Calculated properties

[r²SCAN+rVV10] Pt(111) on Al-ended Ti2AlN(0001) (211 MAX structure) (remark: this method failed its lab check): W_ad (capped at 2γ_metal) = 3.34 J m-2
[HSE06 with spin–orbit coupling] In0.3125Al0.5Ga0.1875N–In0.1875Al0.5Ga0.3125N heterointerface grown on GaN(0001) (remark: this method failed a lab check: barrier for holes): barrier height for holes going from the first layer to the second layer = 0.073 eV
[r²SCAN with spin–orbit coupling] CrAuAl2 (P4/mmm): orbital contribution to the Cr magnetic moment with spins oriented along the c axis = -0.001 μ_B, orbital moment per Cr atom (M ∥ a) = 0.004 μ_B
[r²SCAN with HSE06 band edges] ScVO4 (Cmcm), interstitial Sc (remark: further charges may be stable): E_CBM - E(1+/0) = 0.57 eV
[HSE06 with spin–orbit coupling] Ba2BiInO6 (Fm-3m, No. 225): intrinsic electron or hole concentration at 600 K = 1e+16 per cm³, intrinsic electron or hole concentration at 900 K = 3.6e+17 per cm³
[r²SCAN+rVV10 with HSE06 band edges] Ba4Bi2O (I4mm, No. 107), O-on-Bi antisite defect, 2a (0, 0, 0.53): E_CBM - E(1+/0) = 0.05 eV
[r²SCAN+rVV10 with HSE06 band edges] ZnBeTe2 (Pmn21), Ho on Zn's site (remark: 4f levels left out): E(1+/1-) - E_VBM = 1.71 eV, E_CBM - E(1+/1-) = 0.86 eV
[r²SCAN with spin–orbit coupling] PbVI4 (C2/m, No. 12): MAE/V = 0.019 MJ/m³
[r²SCAN+rVV10] Ca2InAlSe5 (Cmc21): Ca a-axis RMS displacement at 298 K = 0.104 Å, RMS atomic displacement (Ca, b axis, 298 K) = 0.136 Å, 298 K rms displacement ⟨u_c²⟩^(1/2) of calcium atoms = 0.142 Å, In a-axis RMS displacement at 298 K = 0.094 Å, RMS atomic displacement (In, b axis, 298 K) = 0.119 Å, 298 K rms displacement ⟨u_c²⟩^(1/2) of indium atoms = 0.118 Å
[r2SCAN] G-phase Ta6Ni16Si7: energy of the lowest-lying plasmon = 19.79 eV
[r²SCAN+rVV10 shifted to the HSE06 gap] Ag2MnGeTe4 (Pmn21, No. 31): direct optical absorption onset E_onset at 10 μm⁻¹ = 1.96 eV
[r2SCAN] LaPdAuSn2 (P21/m, No. 11), Mössbauer signal from 197Au nuclei: gold quadrupole splitting Δ = -1.33 mm/s, EFG V_zz (Au) = -12.5 ×10²¹ V/m², Au quadrupolar asymmetry parameter η_Q = 0.08
[r²SCAN with spin–orbit coupling] KVCl2F2 (Cmmm, No. 65): V orbital magnetic moment (spin quantization axis along [1 −0.15 0.12]) = -0.036 μ_B, V orbital magnetic moment (spin quantization axis along [0.14 1 0.05]) = -0.033 μ_B
[G0W0 and the Wannier-Mott model, for the lowest exciton, which may be dark or indirect] RbAuI3 (C2/m, No. 12), cell and ions relaxed in r2SCAN+rVV10 (remark: with the binding by the Wannier–Mott model): computed optical bandgap (E_g^opt) = 0.99 eV; vs lab value: band gap = 1.11 eV (distorted double perovskite, monoclinic, powder absorption spectroscopy)
[r²SCAN+U] Ba2CoSbO6 (I4/mmm, No. 139): average QTAIM charge of O = -1.32 e
[r²SCAN with spin–orbit coupling] Mn3Co4As (I4/mmm, No. 139): orbital contribution to the Co magnetic moment with spins oriented along the c axis = 0.027 μ_B, orbital moment per Co atom (M ∥ a) = 0.028 μ_B
[r2SCAN] SmRh (Pm-3m): E above hull = 8 meV atom⁻¹
[r2SCAN] RuOsSb4 (P2/m, No. 10): absolute value of eQV_zz/h at the osmium nucleus = 721 MHz, highest Os NQR frequency = 385 MHz
[HSE06] CaCuP (P63/mmc, No. 194), O atom occupying a P lattice site: E(0/1-) - E_VBM = 0.20 eV, E_CBM - E(0/1-) = 0.22 eV
[HSE06 with spin–orbit coupling] Hg5Te4Se (R3m), holes: thermoelectric power (TEP) at 900 K with doping of 1e+19 per cubic centimetre = -2 μV K⁻¹
[r²SCAN+U+rVV10] Ti3SeCl7 (P3, No. 143): 298 K rms displacement ⟨u_c²⟩^(1/2) of titanium atoms = 0.128 Å, square root of the mean-square displacement (MSD) of Ti along an axis normal to c at 298 K = 0.105 Å, 298 K rms displacement ⟨u_c²⟩^(1/2) of selenium atoms = 0.112 Å, square root of the mean-square displacement (MSD) of Se along an axis normal to c at 298 K = 0.107 Å, 298 K rms displacement ⟨u_c²⟩^(1/2) of chlorine atoms = 0.134 Å, square root of the mean-square displacement (MSD) of Cl along an axis normal to c at 298 K = 0.121 Å
[r²SCAN shifted to the HSE06 gap] La2PtO2 (I4/mmm): refractive index at 589 nm = 2.47
[r²SCAN shifted to the HSE06 gap with spin–orbit coupling] K4Os2OCl10 (I4/mmm, No. 139): refractive index at 589 nm = 2.88
[HSE06] MgB9N (R-3m, No. 166), Mg vacancy (remark: further charges may be stable): E(1-/2-) - E_VBM = 0.89 eV, E_CBM - E(1-/2-) = 1.48 eV